Computed values

crystal  space group  case  theory  remark  result  observed
SnAu  P4/mmm  -  rVV10  -  volume per atom 23 Å^3/atom  SnAu (P63/mmc): volume 22.35 Å³/atom (diffraction)
NiNb₅  Cmmm  uniaxially strained by +1% along [001]  DFT-PBEsol  -  density of states within about 0.2 eV of the Fermi energy 0.991 states/eV per atom; strain energy 0.791 meV/atom; axial stress under uniaxial loading (tensile positive) 1.750 GPa  -
PtFe₃  P4/mmm  -  DFT-PBEsol  -  mass density 12.17 g/cm^3; mean distance to the closest neighbouring atom 2.483 Å; a 2.873 Å; c 5.993 Å; mean bond length between the Pt site and its 8 nearest neighbours 2.617 Å  -
PdCoSrO₆  P312  -  PET-OMat-S (machine-learned potential)  -  bulk elastic modulus 90 GPa  -
SnCd₄Te₅  R3̄m  -  DFT-r2SCAN  -  ΔHf -0.4 eV per atom  -
MgAuSb  P63mc  -  DFT-PBEsol  -  C33 109.6 GPa; C44 10.92 GPa; Poisson's ratio (Hill) 0.387; isotropic aggregate VP 3.276 km/s; aggregate shear-wave velocity VS 1.406 km/s; ΘD (elastic) 168.2 K  -
ZrV₄S₁₀  P3̄m1  biaxially strained by -1% in the (0001) plane  r2SCAN+rVV10  -  a 3.325 Å; c 28.71 Å; mass density 3.720 g/cm^3; mean distance to the closest neighbouring atom 2.398 Å; minimum first-shell distance around S 2.372 Å; longest S bond length in the first coordination shell 2.500 Å  -
VHfBaSrO₆  F4̄3m  -  MACE-MPA-0 (machine-learned potential)  -  volume per atom 13 Å^3/atom  -
IrY₃  Cmcm  -  DFT-HSE06  -  density of states within about 0.2 eV of the Fermi energy 0.747 states/eV per atom  -
C₁₄H₁₂N₂O₄  P1̄  -  HSEsol  doubtful  hole eff. mass (directional harmonic avg.) 3.441 m0  -
Cr₃MoNbC₂  Cm  uniaxially strained by +2% along [001]  DFT-HSE06  -  strain energy 2.838 meV/atom; axial stress under uniaxial loading (tensile positive) 4.419 GPa  -
Ru₆Mo  C2/m  -  DFT-r2SCAN  -  minimum first-shell distance around Mo 2.705 Å; longest Mo bond length in the first coordination shell 2.710 Å  -